Calculated properties

According to rev-vdW-DF2, orthorhombic Cs2Ge3Te8Zn [P212121, #19] has an a-axis length of 8.183 angstrom, a cell length b of 13.067 angstrom and a unit-cell edge length c of 18.866 angstrom. In experiments on it, a = 8.134, b = 13.114, c = 18.826 Å (293 K, diffraction, on the paper's own axes). According to r2SCAN, BN [F-43m] has a highest zone-centre mode frequency (LO/TO splitting included) of 1296 1/cm and a LO phonon frequency at Γ of 1296 1/cm. In experiments on it, the zone-centre LO phonon is 1305 cm⁻¹ (cubic, zero-pressure intercept of linear pressure fit, Raman spectroscopy). At the optB86b-vdW level, Cu12S13Sb4 tetrahedrite shows a heat of formation of -0.26 eV per atom. Measurements on Cu12S13Sb4 (I-43m) find a formation enthalpy of -929 kJ/mol (at 298 K, by electromotive force measurements). According to B3LYP, cubic Ru3Sn7 intermetallic [Im-3m, #229] has an a-axis length of 9.517 angstrom. As measured, it has a = 9.353 Å (293 K, diffraction). According to HSE06+D3, trigonal BiITe [P3m1, #156] (remark: of the electrons alone, at long wavelengths) has a refr. index of 3.44 and a birefringence of 0.618. According to SCAN, SiS2-type BeCl2 has a calculated Eg^dir of 7.50 eV. According to PBEsol, cubic perovskite EuO3Ti has a heat of formation of -3.26 eV per atom. According to revPBE, AlO(OH) [Pmn21] has a single-crystal elastic constant C33 of 263 GPa, a single-crystal elastic constant C44 of 127 GPa and a single-crystal elastic constant C66 of 107 GPa. At the r2SCAN0 level, monoclinic B3KO5 [P21/c, #14] shows a calculated Eg^dir of 8.09 eV. According to SCAN, L12 Rh3Ti has an average volume per atom of 13.8 Å³ per atom. As measured, Rh3Ti (Pm-3m) has a volume of 13.96 Å³/atom (diffraction). At the PBE+U level, zircon-type GdO4V shows an average volume per atom of 14.1 Å³ per atom. Experiment gives it a volume of 13.63 Å³/atom (diffraction). According to G0W0@HSE06, monoclinic cesium cadmium indium telluride (CsCdInTe3) [C2/c, #15] (lattice parameters and atomic positions from r2SCAN+rVV10) has a calculated Eg^dir of 2.72 eV. Experimentally, CsCdInTe3 (C2/c) has a band gap of 1.78 eV (direct). At the revTPSS level, CsCl-type IrSc shows a heat of formation of -0.97 eV per atom. Experimentally, it has a formation enthalpy of -0.93 eV per atom (give or take 0.031, by direct synthesis calorimetry). At the r2SCAN+D4 level, orthorhombic CMo2 shows a heat of formation of -0.15 eV per atom. Measurements on CMo2 (Pbcn) find a formation enthalpy of -52.3 kJ/mol (orthorhombic, 298 K). According to vdW-DF3-opt2, α-AlLiO6Si2 has an average volume per atom of 9.8 Å³ per atom. Experiment gives it a volume of 9.71 Å³/atom (293 K, diffraction). According to PBEsol, monoclinic strontium gallium oxide (SrGa2O4) [P21/c, #14] has a heat of formation of -2.29 eV per atom.